Calculated properties

With PET-OMat-S (machine-learned potential), we obtain for Au₅Ge [C2/m] a B0 of 115 GPa.
Calculations on lead(II) chloride [P2₁/m] (+1.5% biaxial strain in the (100) plane, other dimensions held) with PBEsol yield a calculated bandgap of 3.27 eV. As measured, PbCl2 (Pnma) has a band gap of 4.86 eV (probably a direct gap, at an unstated temperature, from optical spectra, on microcrystals embedded in NaCl).
Calculations on gallium(III) arsenide [Cmc2₁] with HSE06 yield a calculated bandgap of 1.36 eV. When GaAs (phase not stated) is measured, the band gap is 1.4 eV (cesiated surface).
With HISS+SOC, we obtain for Ta3N5 [Cmcm] a calculated bandgap of 2.87 eV.
With r2SCAN, we obtain for rock-salt barium monoxide [Fm3̄m] (+2.4% biaxial strain in the (001) plane, other dimensions held) a lowest q = 0 optical phonon frequency ν_opt (minus sign if imaginary) of 34.61 cm^-1, a ⟨ε∞⟩ of 3.846, a zero-frequency electronic refractive index (directional average) of 1.961 and a Δn (ne − no) of 0.015. Experiment gives unstrained BaO (Fm-3m) a refractive index of 1.98 (at 589.3 nm, 293 K). Experiment gives unstrained BaO (rocksalt, Fm-3m) an electronic permittivity of 3.83.
With HSE06, we obtain for K₃In₂I₅ [C2/m] (on the lattice of Tl3In2I5) a calculated bandgap of 3.09 eV.
With HISS, we obtain for Hf2ZrPb3 [Cmmm] a calculated bandgap of 0.00 eV.
With PBEsol, we obtain for BeTe [F-43m] a mean atomic volume of 22.0 Å^3/atom.